1. rhombohedral Ba2BiO6Ta, (10-10) in-plane biaxial strain of -1%: r2SCAN ε_s 91.2
2. HfSnTi (I4mm, tetragonal): PBEsol enthalpy of formation -0.36 eV per atom
3. YMoN3 (P21/m): PBEsol (remark: doubtful) ε_s 21.1
4. O3Sn2 (P21/c, monoclinic), under biaxial strain of -2.25% in the (001) plane, other dimensions fixed: PET-OMAD-S (machine-learned potential) elastic strain energy 11.06 meV per atom, average in-plane normal stress (+ tensile, − compressive) -5.990 GPa
5. AgTi2Zr (P4/mmm, tetragonal): HSE06 computed bandgap energy 0.00 eV
6. Bi2K2MgSr (P-4m2, tetragonal): MACE-MPA-0 (machine-learned potential) lowest zone-center optical phonon frequency (negative if imaginary) 48.69 cm⁻¹
7. In2Al3P4Sb (R3m): HSE06 (remark: without LO-TO splitting) maximum zone-center phonon frequency (no LO-TO splitting) 452 cm⁻¹
8. AgTeF6 (Fm-3m): PBEsol electronic density of states near the Fermi level (within about 0.2 eV) 0.161 states/eV per atom, Hill shear modulus 11.53 GPa, Young's modulus (Voigt–Reuss–Hill average) 31.94 GPa, c11 92.28 GPa, c12 23.17 GPa, c44 4.32 GPa
9. Nb2Pd3 (Immm, orthorhombic), -1.5% axial strain in the [010] direction: HSE06 electronic density of states near the Fermi level (within about 0.2 eV) 0.561 states/eV per atom, elastic strain energy 1.666 meV per atom, applied uniaxial stress (σ > 0 for tension) -2.427 GPa
10. BCu2GaS4 (I-4, tetragonal), +1.5% axial strain in the [100] direction: r2SCAN cell volume per atom 16.3 Å³ per atom
11. As2BaNiV (I-4m2, tetragonal), fixed BaVNiP2 cell: PBEsol lowest zone-center optical phonon frequency (negative if imaginary) 106.5 cm⁻¹
12. Ir2LaZr2 (I4/mmm, tetragonal), fixed LaTa2Ir2 cell: MS2 electronic density of states near the Fermi level (within about 0.2 eV) 0.650 states/eV per atom
13. BrClH2O2Rb4 (Pm, monoclinic): r2SCAN ε_s 6.0
14. Hg2MgS3 (Cc, monoclinic): PBEsol (remark: without LO-TO splitting) maximum zone-center phonon frequency (no LO-TO splitting) 344 cm⁻¹
15. orthorhombic LaYO3 (Pnma), +2.4% biaxial strain in the (001) plane, other dimensions held: HSE06 computed bandgap energy 6.16 eV
16. Cu2MgSiTe4 (I-42m, tetragonal): PBEsol c13 44.72 GPa, c33 69.05 GPa, c44 28.18 GPa, ν_H 0.329, longitudinal sound velocity v_l (polycrystalline) 3.948 km/s, polycrystalline transverse sound velocity 1.995 km/s
17. BaNb2O6 (C2/m): HSE06 unit-cell edge length a 9.954 Å, length of lattice vector b 3.901 Å, c-axis length 7.846 Å, ρ_calc 4.944 g/cm³, average nearest-neighbor distance ⟨d_NN⟩ 1.950 Å, angle β between the conventional lattice vectors a and c 112.5 ° [lab value: BaNb2O6 (orthorhombic): density = 5.44 g/cm³ (298 K)]
18. AgCuSn (Amm2): r2SCAN cell volume per atom 18.6 Å³ per atom
19. AuLiNb (Cmme, orthorhombic), under an applied pressure of 12 GPa: LDA cell volume per atom 14.0 Å³ per atom
20. Mg2SeS3 (Pm): r2SCAN cell volume per atom 21.6 Å³ per atom
21. AlGeMg2P (P21/m, monoclinic): PBEsol Θ_D (elastic) 336.4 K
22. InSbTe3 (R3m, rhombohedral): r2SCAN+D3(BJ) cell volume per atom 32.1 Å³ per atom
23. LiZnP (F-43m), at 6 GPa: PBEsol on HSE06 bands+SOC electron mobility (directional average, 300 K) 331.9 cm²/Vs, directionally averaged hole mobility at room temperature 212.1 cm²/Vs [lab value: LiZnP (F-43m): electron mobility = 25 cm²/(V s) (1e+16 carriers per cm³, 295 K, Hall mobility, Hall effect); LiZnP (F-43m) at ambient pressure: hole mobility = 25 cm²/(V s)]
24. AlLiS2 (P-3m1, trigonal): TASK electron effective mass 0.46 mₑ
25. OPb3Sn (Pm-3m, cubic): rMS-RPBEl electronic density of states near the Fermi level (within about 0.2 eV) 0.257 states/eV per atom
26. Ga4Hf3Sb4Ti (I4mm, tetragonal): r2SCAN+SOC electronic density of states near the Fermi level (within about 0.4 eV) 0.661 states/eV per atom, ΔH_mix relative to TiGaSb (P4/nmm) and HfGaSb (P4/nmm) 7.662 meV per atom
27. AgGaO8Se2 (C2/m, monoclinic): r2SCAN enthalpy of formation -0.90 eV per atom
28. CdS2Zn (P4/mmm, tetragonal): LDA electronic density of states near the Fermi level (within about 0.4 eV) 0.211 states/eV per atom, maximum zone-centre vibrational frequency of the computational cell 301.6 cm⁻¹
29. BaPb2S3 (P-3m1): vdW-DF-cx (remark: doubtful: it includes the strain energy of another functional's geometry) enthalpy of formation -1.26 eV per atom
30. Co4Ir3Ni (C222, orthorhombic): r2SCAN magnetic moment 1.20 Bohr magnetons per atom
31. MgNiAgIn (F-43m): MS-B86bl electronic density of states near the Fermi level (within about 0.2 eV) 0.389 states/eV per atom, ⟨v_F⟩ 8.742 10⁵ m/s
32. As3Ga2In5Sb4 (R3m, rhombohedral): PET-MAD-S 1.6 (machine-learned potential) (remark: without LO-TO splitting) maximum zone-center phonon frequency (no LO-TO splitting) 245 cm⁻¹